Simulation summary

GGA-PBEsol predicts that intermetallic PtCu3Al8 [C222] ((100) plane strained biaxially by -2%) has a V/N of 14.6 Å³ per atom.
GGA-PBE gives AgAl [P63/mmc] (on the lattice of CoAl) a theoretical VBM–CBM gap of 0.00 eV.
Stillinger-Weber (force field) predicts that a nanosheet of tungsten ditelluride (-0.8% in-plane biaxial strain) (remark: without LO-TO splitting) has a top zone-centre optical mode of 264 1/cm.
AM05 predicts that Hf2IPSi2 [P4mm] ([001] axis strained uniaxially by +1%) (remark: doubtful) has an electronic density of states near the Fermi level (within about 0.2 eV) of 0.187 states/eV per atom.
GGA-PBEsol predicts that B20 manganese monosilicide ((001) plane strained biaxially by -1%) has a magnetic moment of 0.48 μ_B/atom. Experimentally, unstrained MnSi (P213) has a saturation moment per atom of 0.2 μB (below Curie temperature).
GGA-PBE predicts that the lead zirconium tin oxide Pb2ZrSnO6 [Amm2] ((001) plane strained biaxially by +1%) has a theoretical E_g (direct) of 2.293 eV.
PBE+D3(BJ) predicts that scandium(III) telluride [R-3m] has a heat of formation of -1.18 eV/atom.
r²SCAN gives Si5C [I-4m2] (-2% uniaxial strain along [001]) a cell length a of 3.601 Å, a c of 15.12 Å, a calculated density of 2.583 g cm⁻³, an avg. NN distance r_NN of 2.162 Å, a shortest bond length from C to its first coordination sphere of 2.047 Å and a longest C bond length in the first coordination shell of 2.047 Å.
MACE-MPA-0 (machine-learned potential) predicts that ordered Mg0.25Zn0.5Hg0.25Se [Pmm2] ((001) plane strained biaxially by +1%) (remark: without LO-TO splitting) has a top zone-centre optical mode of 276 1/cm.
GGA-PBE gives ordered Y2Hf0.5Zr0.5O5 [Amm2] a hole conductivity effective mass (directional harmonic mean) of 1.683 mₑ.
LDA (VWN) predicts that the strontium manganese arsenide SrMn2As2 [P-3m1] (remark: not the ground state) has a theoretical VBM–CBM gap of 0.00 eV.
GGA-PBEsol gives WSnS3Se [P3m1] a theoretical VBM–CBM gap of 0.00 eV.
MACE-MPA-0 (machine-learned potential) predicts that intermetallic TiRuIrAl [P4mm] has a V/N of 14.2 Å³ per atom.
GGA-PBE predicts that manganese telluride [Fm-3m] (moments aligned ferromagnetically) has a magnetic moment of 2.28 μ_B/atom.
GGA-PBEsol gives lithium iodide [Fm-3m] (remark: without LO-TO splitting) a top zone-centre optical mode of 164 1/cm. Experiment gives LiI (Fm-3m) a highest zone-centre phonon of 144 cm⁻¹ (film, far-infrared transmission).
GW (G0W0 from PBEsol) predicts that ordered Mg0.25Zn0.75O [Amm2] ([010] axis strained uniaxially by -2%) has a theoretical E_g (direct) of 2.517 eV. In experiments on Mg0.25Zn0.75O (alloy, wurtzite, P63mc), the band gap is 3.8 eV (film, 300 K, optical absorption).